First-principles data

| crystal | space group | case | measured | functional | remark | result |
|---|---|---|---|---|---|---|
| Si, doped with 10^19.63 cm⁻³ B, grown at 900 °C | - | - | - | Our DFT code (r2SCAN) | an upper limit | compensating charge density (log10 of the value in cm⁻³) 12 |
| RbIO3 | No. 160 | - | - | DFT (r2SCAN) | - | self-trapping energy EST of a hole 0.24 eV; position of the hole polaron level relative to the valence band edge 1.65 eV |
| BaS2 | C2/c | - | volume 29.04 Å³/atom (diffraction) | r2SCAN+rVV10 | - | volume per atom 29.2 Å³ per atom |
| Cs2PtH6 | No. 225 | - | - | DFT (r2SCAN) | - | formation energy from the elements -0.48 eV atom⁻¹ |
| Be in 5 nm of Ga20In16N36 | - | - | - | VASP (PBE+U) | - | defect energy level relative to the valence band maximum 0.8178 eV; capture barrier for electrons 0.112 eV; log10 of the nonradiative SRH lifetime -9.23 s |
| NpOSe | No. 129 | - | - | PET-OMat, harmonic, on a structure that the potential relaxed and DFT didn't | - | minimum optical mode frequency at Γ from a machine-learning force field (MLFF, imaginary modes negative) 69 cm-1; ML-potential frequency of the top Gamma-point phonon excluding the LO shift 433 cm-1; lowest phonon frequency at cell-doubling wavevectors from a machine-learning potential (negative if imaginary) 39 cm-1; largest imaginary phonon frequency from a machine-learning potential (given as negative, 0 if none) 0 cm-1; highest phonon frequency from a machine-learned interatomic potential 469 cm-1; ⟨ωph⟩ (ML potential) 189 cm-1 |
| La2Ni2In (111) surface | No. 65 | NSP calculation | - | DFT (r2SCAN) | - | surface formation energy 0.92 J m-2 |
| MoC/HfO2/SiO2 structure (t_HfO2 = 2.8 nm, t_SiO2 = 0.7 nm) whose cap, oxygen, contact and second planes respectively contain 1 Al, 3 vacant site(s), 4 vacant site(s) and 3 N | - | - | - | PBEsol rigid separation | - | work of separation 8.46 J m-2 |
| CH3/Si(111) under +1.2% strain | - | - | - | Our DFT code (LDA) | counted from the hydrogen-terminated face | change in surface stress 0.220 N/m |
| Pt2BeZn (331) surface | No. 225 | - | - | DFT (PBE) | - | surface formation energy 1.27 J m-2 |
| ThOTe (001) surface | No. 129 | - | - | r2SCAN+rVV10 | - | E_vac − E_VBM 5.70 eV |
| HfO2: polar orthorhombic HfO2 with 1 N and 3 H added, and 1 O removed, in charge state −1, structure 421897 | - | - | - | Our DFT code (PBEsol) | - | energy relative to the starting structure -0.25 eV |
| {Ca11Lu1}[Sc7Mg1](Si12)O48:Ce phosphor | - | - | - | DFT (PBEsol) | - | unit-cell parameter of the host 12.188 angstrom |
| Cs2ThI6 | No. 164 | - | - | hybrid DFT (HSE06) | - | theoretical minimum direct band gap 3.86 eV |
| ZrSnO4 | No. 13 | - | - | DFT (r2SCAN) | - | donor level depth EC − ED (hydrogenic model) 57.70 meV; donor Bohr radius 6.8 angstrom; ε_static (point-charge screening) 18.2 |
| PdPb2 | No. 225 | - | - | r2SCAN+rVV10 | - | net spin moment 0.00 Bohr magnetons per atom |